Mn3FeTe4(10-10) [P-3m1], 3.5 Å slab by optB88-vdW (remark: doubtful: it includes the strain energy of another functional's geometry) => γ_surf 0.56 J m⁻²
MnSiN2 (manganese silicon nitride) [Pna21], Bi_Si, on 1 of 8 sublattice sites by DFT (PBE) => a-axis lattice constant 5.333 Å, b-axis length 6.473 Å, cell parameter along the c axis 5.209 Å, average distance from the impurity site to the 4 nearest atoms 2.252 Å, change in average atomic volume 4.657 %
GeSi5 [I-4m2], (100) surface, 7.8 Å film, hydrogen-capped by HSE06@PBE => conduction band minimum below the vacuum level 3.19 eV
AlN (aluminium nitride) [Fm-3m], N_i⁰, supercell size: 32 atoms by DFT (PBE) => total spin magnetic moment of the cell 1 Bohr magnetons, maximum spin magnetic moment on a single atom 0.220 Bohr magnetons
TiSi2 (titanium disilicide) [C2/c], Al_Si (12-fold site), on 1 of 20 sublattice sites by DFT (PBE) => electronic DOS in a window of about ±0.4 eV centered on the Fermi energy 0.270 states/eV per atom
TiSiC2 [P3m1], O_i⁰, 36-atom supercell, referenced to the pure elements by DFT-LDA (remark: doubtful: it includes the strain energy of another functional's geometry) => formation enthalpy -2.19 eV
fluorite-type Al2Cu [Fm-3m], Mn_Cu, on 1 of 8 sublattice sites by DFT (PBEsol) => a-axis lattice constant 5.743 Å, average distance from the impurity site to the 8 nearest atoms 2.454 Å, change in average atomic volume 0.611 %
HgTe [F-43m], (110) surface, 9.2 Å film by DFT (r2SCAN) => γ_surf 0.14 J m⁻²
BaSrO2 [C2/m], -3.6% biaxial strain in the (11-20) plane ({110} of the parent cubic lattice) by BLYP => theoretical largest gap near EF 2.399 eV, theoretical HOMO-LUMO gap 2.399 eV
HfZrO4 (hafnium zirconate) [Cmmm], (010)-oriented surface, 13.8 Å slab by HSE06@PBE => theoretical energy gap 5.45 eV
zinc-blende AlAs [F-43m], (110) surface, 8.1 Å film by PBE+D3(BJ) => γ_surf 0.94 J m⁻²
TlAuP2(11-20) [R3m], 8.1 Å slab by PBE+D3 => electronic DOS in a window of about ±0.2 eV centered on the Fermi energy 0.542 states/eV per atom
Mo2S2SeTe [P3m1], Bi substituting for Te, 1 in 4 by r2SCAN+D3(BJ) => a-axis lattice constant 3.295 Å, cell parameter along the c axis 12.92 Å, average distance from the impurity site to the 3 nearest atoms 2.868 Å, change in average atomic volume 0.063 %
Mn2VPO7 [Cm] by PBE+U => average volume per atom 12.6 Å³ per atom
Zr3S4Se2 [C2/m] by DFT-LDA (remark: doubtful: the gap is so narrow that the bands may be inverted) => mh* (harmonic average over directions) 0.514 m_e
MnFe2Ge [R-3m], V_Mn⁰, supercell size: 32 atoms by DFT (PBE) => average outward relaxation of the first-neighbor shell around the defect 0.030 Å, maximum displacement of a host atom from its unrelaxed position 0.070 Å
Ga2AsSb [R3m], (11-20) surface, 4.2 Å film by PET-MAD-S 1.6 (machine-learned potential) => γ_surf 0.48 J m⁻²
Li2VAlO4, (100) film, about 10 Å thick (on the ordered crystal's own axes), with Co for the outermost V by DFT (PBEsol) => maximum spin magnetic moment on a single atom 2.277 Bohr magnetons
CuPt-ordered InGaAs2 [R3m], (11-20) surface, 10.4 Å film by DFT (PBEsol) => γ_surf 0.56 J m⁻²
MgIn2Se4 (magnesium indium selenide) [R-3m], V_Se⁰ (3-fold site), 28-atom supercell, referenced to the pure elements by DFT-LDA (remark: doubtful: it includes the strain energy of another functional's geometry) => formation enthalpy 2.55 eV
NiSn [Pnma] by DFT (PBEsol) => average volume per atom 16.2 Å³ per atom [measured: NiSn (P63/mmc): volume = 18.18 Å³/atom (diffraction)]
Mn2FeCoPd2Ni10 [I4/mmm] by DFT (PBEsol) => electronic DOS in a window of about ±0.4 eV centered on the Fermi energy 0.975 states/eV per atom, spin polarisation near the Fermi level -42.89 %, maximum spin magnetic moment on a single atom 3.456 Bohr magnetons, MnFePdNi5–MnCoPdNi5 mixing energy (P4/mmm endmembers as reference) 1.311 meV atom⁻¹
RuNiGe4 [R-3m], Ge_Ni⁰, supercell size: 24 atoms by DFT (r2SCAN) => electronic DOS in a window of about ±0.4 eV centered on the Fermi energy 0.423 states/eV per atom
CdHgTe2(100) [Pmn21], 4.6 Å slab by DFT (PBEsol) => conduction band minimum below the vacuum level 3.48 eV
VSnSe4 [P2/m], 2D sheet, 2 layers thick by rev-vdW-DF2 => workfunction 5.64 eV
Al3In3SbAs4P [Cm] by BLYP (remark: doubtful: it includes the strain energy of another functional's geometry) => In6SbAs4P–Al6SbAs4P mixing energy (Cm endmembers as reference) 8.584 meV atom⁻¹
fluorite-type CoSi2 [Fm-3m], (110) surface, 5.6 Å film by DFT-LDA => workfunction 5.08 eV [measured: CoSi2 (Fm-3m): work function = 4.4 eV (approximate mid-value of reported values)]
ceria (cerium(IV) oxide) by DFT (PBE) => average volume per atom 13.7 Å³ per atom [measured: volume = 13.18 Å³/atom (298 K, diffraction)]
alpha-AgGaO2 [R-3m], (11-20) surface, 7.5 Å film by HSE06@PBE => theoretical energy gap 1.92 eV [measured: bulk AgGaO2 (R-3m): optical gap = 2.38 eV (optical onset)]
MgZnSi2O6 [I222] by SevenNet-0 (machine-learned potential) => bulk elastic modulus 117 GPa
Cu2FI [P3m1] by DFT (PBEsol) => density 6.130 g/cm3, average nearest-neighbour interatomic distance 2.218 Å, average bond length from F to its 4 closest atoms 2.268 Å
karrooite (magnesium dititanate) [Cmcm] by DFT (PBEsol) => a-axis lattice constant 3.728 Å, b-axis length 9.715 Å, cell parameter along the c axis 9.991 Å, density 3.671 g/cm3, average nearest-neighbour interatomic distance 1.887 Å, shortest interatomic distance 1.806 Å [measured: a = 3.745, b = 9.728, c = 9.99 Å (diffraction, on the paper's own axes), density = 3.66 g/cm³ (theoretical full density)]